At the r2SCAN level, Fe4Pd [Fmmm] shows an incompressibility of 175 GPa. At the r2SCAN level, La16NiSi11 (211) [P-4] (no spin) shows an E_surf of 1.0 J/m^2. According to r2SCAN, the (100) surface of Sr2Nb5O9 [P4/mmm] has an E_surf of 1.3 J/m^2. At the r2SCAN level, RbMo3Te3 [P63/m] shows a density of 6.26 g cm⁻³, an E_hull (compound itself excluded from the hull) of -77 meV atom⁻¹ and a cohesion energy of 4.10 eV atom⁻¹. At the r2SCAN level, Al2Ti7O15 [C2/m] shows a volume per atom of 10 Å³ per atom. As measured, it has a volume of 10.13 Å³/atom (diffraction). At the the study of adsorption in HSE06 (starting from r2SCAN's structures) level, Zr4Ir2N (111) [Fd-3m] shows a H adsorption energy (HSE06) of -1.193 eV. According to G0W0 from r2SCAN, HgBe2Se3 [Fdd2] has a calculated G₀W₀ gap of 2.88 eV. At the r2SCAN level, SrCaS2 [P4/mmm] shows a shear modulus of 38 GPa and an elastic modulus of 94 GPa. At the r2SCAN level, the (010) surface of LiYI4 [P2/c] shows a valence band maximum below the vacuum level of 7.0 eV. At the r2SCAN level, RbLiMgO2 [C2/m] shows a volume per atom of 14 Å³ per atom. At the r2SCAN level, VAu4 [I4/m] shows a saturation magnetisation μ_0M_s of 0.00 T and a spin polarization ratio at the Fermi energy (absolute value) of 0.00 %. As measured, it has a saturation moment per atom of 0.184 μB (Ni4Mo type). At the HSEsol level, Hg27S26Cl [F-43m] shows a volume per atom of 25 Å³ per atom. According to r2SCAN+U, MgNiGe2O6 [C2/c] has a largest local moment of 1.71 Bohr magnetons, a saturation magnetisation μ_0M_s of 0.00 T and a magnetic energy difference ΔE = E_other − EFM (lowest-energy other order) of -2 meV per magnetic atom. At the LDA level, V8C7 [P4332] shows a density of 5.96 g cm⁻³, an E_hull (compound itself excluded from the hull) of 3 meV atom⁻¹ and a DOS(EF) of 0.46 per eV per atom. In the lab, it shows a density of 5480 kg/m³ (cubic). According to HSE06, Ba2ZnSb2 [Ibam] has a calculated band gap Eg of 0.8 eV. According to r2SCAN, Ca4ZrN4 [P-1] has a net magnetic moment μ of 0.0 Bohr magnetons per atom. At the HSE06 level, Mg6Ge2Si [Immm] shows a calculated min. direct gap of 0.79 eV and a calculated Eg^SOC of 0.47 eV. At the r2SCAN level, Nb15C8As [Cm] shows a shear modulus of 96 GPa and an elastic modulus of 248 GPa. According to the study of a defect (r2SCAN+rVV10, against HSE06's band edges), tellurium-site tin in Cd3ZnTe4 [I-42m] has a formation energy of the defect with the Fermi level at mid-gap, under growth conditions that favour it of 2.03 eV and a defect formation energy at mid-gap on the lowest-energy site under the most favorable growth conditions of 2.03 eV. According to r2SCAN+U, K2MoF5 [C2/c] has a calculated band gap Eg of 4.1 eV. At the r2SCAN+U level, LiFeSi3O8 [P-1] shows a volume per atom of 12 Å³ per atom. At the r2SCAN+rVV10 level, Zr5N2 (310) [C2/c] shows an E_vac − EF of 3.5 eV. According to r2SCAN+rVV10, MgHgTe2 [I-42d] has a formation energy of -0.6 eV atom⁻¹. According to r2SCAN, L12 NbRu3 [Pm-3m] has a volume per atom of 15 Å³ per atom.